Computed values

| crystal | space group | case | functional | remark | theoretical direct band gap [eV] | experiment |
|---|---|---|---|---|---|---|
| S1 Sb1 Sc1 | P4/nmm | - | HSE12 | doubtful | 0.604 | - |
| Cd3 Pb3 S2 Se4 | P3m1 | - | M11 | - | 6.255 | - |
| Al4S4BrClI2 | P1 | - | r2SCAN+D3(BJ) | - | 2.295 | - |
| Lu1 N1 O2 Zr1 | Imma | - | DFT (PBEsol) | - | 0.540 | - |
| Cd1 I3 Li1 | C2/m | - | ωB97X | - | 7.993 | - |
| S4 Sb1 Sc3 Te2 | Cm | - | optB88-vdW | - | 1.976 | - |
| C12H14Ru | P212121 | pressurized to 3 GPa | rVV10 | - | 2.774 | - |
| MgGa2O4 | Cmce | - | HSE06 hybrid DFT | - | 3.805 | - |
| CH7Al3O | P-1 | - | MGGAC | - | 2.819 | - |
| C6H3Cl2NO2 | P21/m | pressurized to 6 GPa | AM05 | - | 1.890 | - |
| BaTiSe3 | P3m1 | - | optB88-vdW | - | 0.614 | BaTiSe3 (P31c): band gap = 0.2 eV (lowest absorption edge in polarised infrared transmission) |
| CH7Ga3O | P-1 | - | HSE06+D3(BJ) | - | 3.760 | - |
| Al1 Ba2 Ga1 H2 Sn2 | P3m1 | - | HSE06 hybrid DFT | - | 1.046 | - |
| Mg1 S2 Se1 Te1 Zn3 | Pm | - | HSEsol | - | 1.998 | - |
| 8H-ZnS | P63mc | +2.4% biaxial strain in the (11-20) plane, other dimensions held | DFT (PBEsol) | - | 1.816 | unstrained ZnS (8H, P63mc): band gap = 3.83 eV |
| Mg3BN3 | P4/mmm | +1% biaxial strain in the (001) plane | DFT (PBEsol) | doubtful: the gap is so narrow that the bands may be crossed or inverted | 0.281 | - |